Computed values

| crystal | symmetry | system | experimental value | theory | computed bandgap energy [eV] |
|---|---|---|---|---|---|
| MgSe | P42/mnm | +1.6% biaxial strain in the (100) plane, other dimensions held | unstrained MgSe (zincblende, F-43m): band gap = 4.0 eV | rev-vdW-DF2 | 2.11 |
| AgAl$_2$S$_3$I | Cm | - | - | WC | 1.63 |
| MgCd$_3$Hg$_2$S$_6$ | P3m1 | - | - | PBEsol+D3 | 0.36 |
| CsK$_2$TlCl$_4$ | P2/m | +1.6% biaxial strain in the (001) plane | - | HISS | 5.49 |
| NbVAu$_2$ | P4/mmm | - | - | rSCAN | 0.00 |
| Cu$_4$Hg$_2$SiGeS$_8$ | Pm | +1% uniaxial strain along [100], other dimensions held | - | CAM-B3LYP | 4.25 |
| ordered Sc$_{0.5}$Al$_{0.5}$N | P4/mmm | at 4.5 GPa | - | HSE | 1.78 |
| Ga$_2$Se$_2$S | Cm | - | - | PBEsol+D3(BJ) | 0.98 |
| Cs$_2$Rb$_2$MgCd$_3$P$_4$ | Fmm2 | - | - | HSE | 1.42 |
| delafossite AgInO$_2$ | R$\bar{3}$m | -1.6% biaxial strain in the (11-20) plane | unstrained AgInO2 (R-3m): optical gap = 1.9 eV (optical onset) | M08-SO | 4.53 |
| coesite (SiO$_2$) | - | +2.4% biaxial strain in the (100) plane, other dimensions held | unstrained SiO2 (phase not stated): band gap = 9.0 eV (indirect) | LDA | 5.37 |
| Ca2As3PN8 | P1 | - | - | HSE | 3.94 |
| K$_2$VI$_3$F | Immm | - | - | HSEsol | 2.54 |
| Bi2O2S | Pnnm | at 12 GPa | - | HSE | 1.50 |
| Ca$_2$Cu | I4/mmm | - | - | HISS | 0.00 |
| In5GaS8 | I-4 | at 8 GPa | - | HISS | 0.00 |
| Hf$_3$Te$_2$Se | R32 | - | - | HISS | 0.00 |
| ordered Ba$_{0.25}$Sr$_{0.75}$O | Cmmm | - | - | HSE | 4.18 |
| SrMg$_2$Bi$_2$ | I4/mmm | - | - | LDA | 0.00 |
| CoPt$_3$Si$_8$ | Pm$\bar{3}$m | - | - | SCAN | 0.00 |
| Cd$_2$HgZnTe$_4$ | P3m1 | +6.75% shear strain between [0001] and [11-20] | - | TASK | 1.09 |
| BaPd$_2$ | P6/mmm | - | - | r²SCAN | 0.00 |
| CaF2-type NiSi$_2$ | - | +2% biaxial strain in the (001) plane | - | LDA | 0.00 |
| TiAl | Pm$\bar{3}$m | on the lattice of FeAl | unstrained TiAl (phase not stated): band gap = 0 eV (metallic, no gap) | GW (G0W0@PBEsol) | 0.00 |